{"formula": "hexagonal Mg₂O₈Pd₃", "sg": "P6₃mc", "case": "on the lattice of Mg2Ni3O8", "xc": "HSE06 hybrid DFT", "calculated VBM–CBM gap [eV]": 2.68}
{"formula": "trigonal ordered ScAl₀.₅Ga₀.₅P₂", "sg": "P3m1", "xc": "GGA-PBEsol", "calculated VBM–CBM gap [eV]": 1.29}
{"formula": "tetragonal BaSe₃", "sg": "P-42₁m", "case": "+2.25% biaxial strain in the (001) plane, other dimensions held", "xc": "GGA-PBEsol", "calculated VBM–CBM gap [eV]": 0.91, "experimental value": "unstrained BaSe3 (P-421m): band gap = 1.6 eV (powder, optical absorption edge)"}
{"formula": "trigonal ordered In₀.₇₅Ga₀.₂₅Te₀.₂₅Se₀.₇₅", "sg": "P3m1", "case": "at 0.5 GPa", "xc": "HSE06@PBE", "calculated VBM–CBM gap [eV]": 0.67}
{"formula": "PbVGe2", "sg": "P4/mmm", "xc": "GGA-PBEsol", "calculated VBM–CBM gap [eV]": 0.00}
{"formula": "orthorhombic CaI₂", "sg": "Pnnm", "xc": "HSE06@PBE", "calculated VBM–CBM gap [eV]": 4.62, "experimental value": "CaI2 (P-3m1): band gap = 6.0 eV"}
{"formula": "GaTe", "case": "two-dimensional (2D) nanosheet, +1% uniaxial strain in its plane, at right angles to a shortest lattice vector", "xc": "GGA-PBEsol", "calculated VBM–CBM gap [eV]": 1.45}
{"formula": "tetragonal CrLi₂Se₂", "sg": "P-4m2", "xc": "r2SCAN meta-GGA", "calculated VBM–CBM gap [eV]": 0.00}
{"formula": "monoclinic CdO₃Zn₂", "sg": "Cm", "case": "+2.25% uniaxial strain along [100]", "xc": "HSE06@PBE", "calculated VBM–CBM gap [eV]": 1.73}
{"formula": "In3AlSb4", "sg": "Pmm2", "case": "+0.75% biaxial strain in the (100) plane", "xc": "GGA-PBEsol", "calculated VBM–CBM gap [eV]": 0.00}
{"formula": "rhombohedral AlAs₂CuLi₂", "sg": "R3m", "case": "at 5 GPa", "xc": "GGA-PBEsol", "calculated VBM–CBM gap [eV]": 0.00}
{"formula": "hexagonal GaN", "case": "-1% biaxial strain in the (0001) plane", "xc": "rSCAN", "calculated VBM–CBM gap [eV]": 2.37, "experimental value": "unstrained GaN (wurtzite, P63mc): band gap = 3.4 eV (optical)"}
{"formula": "orthorhombic ordered Hf₀.₇₅Ti₀.₂₅O₂", "sg": "Immm", "case": "+1.5% uniaxial strain along [100]", "xc": "revPBE", "calculated VBM–CBM gap [eV]": 2.57}
{"formula": "trigonal Al₂AsGaSb₂", "sg": "P3m1", "case": "+3% biaxial strain in the (10-10) plane", "xc": "GW (G₀W₀@PBEsol)", "remark": "doubtful: the step to a band edge, which was taken from another method's bands, may not hold here", "calculated VBM–CBM gap [eV]": 0.00}
{"formula": "monoclinic O₆Se₂Ti", "sg": "P2₁/c", "xc": "r2SCAN meta-GGA", "calculated VBM–CBM gap [eV]": 2.84}
{"formula": "orthorhombic GeSi₂", "sg": "Imma", "case": "at 4.5 GPa", "xc": "GFN1-xTB (tight binding)", "calculated VBM–CBM gap [eV]": 0.25}
{"formula": "trigonal LaO₃Y", "sg": "P3m1", "xc": "HSE06 hybrid DFT", "calculated VBM–CBM gap [eV]": 5.56}
{"formula": "WC-type NNb", "sg": "P-6m2", "case": "on the lattice of WN", "xc": "WC", "calculated VBM–CBM gap [eV]": 0.00, "experimental value": "unstrained NNb (Fm-3m): band gap = 0 eV (a metal, no gap)"}
{"formula": "tetragonal ordered Ba₀.₅Ca₀.₅TiO₃", "sg": "P4mm", "case": "+1% biaxial strain in the (001) plane", "xc": "GGA-PBE", "calculated VBM–CBM gap [eV]": 2.03}
{"formula": "HfTe₅", "case": "two-dimensional (2D) nanosheet, -1.5% biaxial strain in its plane", "xc": "GGA-PBE", "calculated VBM–CBM gap [eV]": 0.00}
{"formula": "monoclinic ordered Si₀.₅Ge₂.₅N₄", "sg": "Pm", "case": "-0.75% biaxial strain in the (010) plane", "xc": "GGA-PBEsol", "calculated VBM–CBM gap [eV]": 2.50}
{"formula": "orthorhombic Na₃Sb", "sg": "Pmm2", "case": "+2.4% uniaxial strain along [010]", "xc": "r2SCAN meta-GGA", "calculated VBM–CBM gap [eV]": 0.00, "experimental value": "unstrained Na3Sb (α, P63/mmc): band gap = 1.1 eV"}
{"formula": "trigonal AgCl₆Cs₂Ga", "sg": "P-3m1", "case": "+2.4% uniaxial strain along [0001]", "xc": "SCAN", "calculated VBM–CBM gap [eV]": 2.80}
{"formula": "AgZnF3", "sg": "Pnma", "case": "on the lattice of NaZnF3", "xc": "PBE0@PBE", "calculated VBM–CBM gap [eV]": 4.28}